With HSE06, on the structure from r2SCAN+rVV10, of the electrons alone, at long wavelengths, we obtain for Na2BrCl5 (C2/m) an optical birefringence from the HSE06 hybrid functional of 0.821 and a HSE06 refractive index of 1.797.
Calculations on Al2BC (R-3m) with PBEsol yield a thermal pressure coefficient at 300 K (PBEsol) of 5.94 MPa/K.
Calculations on YCoGa5 (P4/mmm) with r²SCAN yield a bulk modulus B0 of 96 GPa.
With r²SCAN, we obtain for Mg3Sn (I4/mmm) a solar absorption efficiency of a flat surface of 24 %, a negative of the ratio of the real to the imaginary part of the permittivity at 300 nm of 2.77, a reflectivity at 300 nm of 82 %, a T_vis (daylight, 10 nm thick film) of 12 % and a reflectance contrast between polarisations at 300 nm of 2 points.
Calculations on zinc orthosilicate (Zn2SiO4) (R-3) with r2SCAN+rVV10 (remark: without LO-TO splitting) yield a top zone-centre optical mode of 982 1/cm.
With HSE06, we obtain for CuMgGaTe3 (C222_1) a calculated VBM–CBM gap of 1.67 eV.
With r²SCAN, we obtain for Zr3SiO8 (I-42m) an optical permittivity ε_opt of 4.62, a lowest Γ-point optical vibrational wavenumber of 131 1/cm, a highest Γ-point phonon frequency including LO–TO splitting of 926 1/cm and an average polar-mode frequency ⟨ω⟩ of 201 1/cm.
Calculations on Ra2GaSi3H (P3m1) with r²SCAN yield a net magnetization of 0.00 Bohr magnetons per atom.
With r2SCAN+rVV10, we obtain for molybdenum(IV) selenide (MoSe2) (P31m) an E_f of -0.58 eV/atom. Measurements on MoSe2 (P63/mmc) find a formation enthalpy of -234.4 kJ/mol (298 K, fluorine combustion calorimetry).
Calculations on K3Pd4Au11 (P6/mmm) with r²SCAN yield a ρ(300 K) for 8 nm × 8 nm wire from r2SCAN of 34.2 micro-ohm cm.
With r2SCAN, of the electrons alone, at long wavelengths, we obtain for cubic lanthanum oxide fluoride (F-43m) a refractive index of 1.882 and a linear birefringence of 0.000.
Calculations on K3Be2ZnSb3 (P-6m2) with r²SCAN yield a net magnetization of 0.00 Bohr magnetons per atom.
Calculations on BaCaSi (Pnma) (gap: own, wavelength: 589, thickness: 500) with r2SCAN with independent particles and LAK's gap yield an ion-clamped dielectric constant within the independent-particle approximation (IPA) of 13.98.
Calculations on divanadium pentoxide (V2O5) (C2/m) with r2SCAN+rVV10 yield an average volume per atom of 12.5 Å³/atom. As measured, V2O5 (Pmmn) has a volume of 12.80 Å³/atom (292 K, diffraction).
With phonons alone in r2SCAN, at 300 K, we obtain for Zr2CdZnAl4 (P4/mmm) an electronic mean free path ℓ at T = 300 K calculated with r²SCAN of 23.0 nm.
Calculations on Rb2Nb4O5F2 (I4/mmm) with isotropic Eliashberg theory in PBEsol yield a superconducting Tc within the isotropic approximation to Eliashberg theory of 0.0 K.